Simulation summary

hcp Al [P63/mmc], -0.8% uniaxial strain along [0001] / HSE (remark: doubtful: the k-mesh, or the interpolation on it, may be too coarse) / DOS within ~0.2 eV of E_F: 0.368 states/eV per atom
copper(I) dicyanamide [Cmcm], -1% isotropic strain within the (010) plane / r2SCAN+D3(BJ) (remark: doubtful: it relaxed to a cell whose proportions differ from the given one's by over 8%; without LO-TO splitting) / maximum zone-center phonon frequency (no LO-TO splitting): 2403 cm-1 [measured: unstrained CuC2N3 (Cmcm): highest zone-centre phonon = 2294 cm⁻¹ (powder, Raman and infrared spectroscopy)]
Sc6RuP2 [P-62m] / optB88-vdW / volume per atom: 19 Å3/atom
Pt1 S3 Te1 Zr1 [P3m1] / HSE06+D3(BJ) / volume per atom: 21 Å3/atom
C7 Hf3 Si4 [R3m] / SevenNet-0 (machine-learned potential) / lowest zone-centre optic mode frequency (negative when imaginary): 32.56 cm-1
IrAgCu6 [P4/mmm] / r²SCAN / DOS within ~0.2 eV of E_F: 0.456 states/eV per atom
Co1 Ir3 Sb4 Te4 [R3] / HSE / lattice constant a: 8.996 Å / cell parameter along the c axis: 11.04 Å / D_calc: 10.51 g/cm3 / average nearest-neighbor distance: 2.608 Å
Ba3 Ga2 O6 [I4/mmm] / evGW@r2SCAN / theoretical min. direct gap: 3.186 eV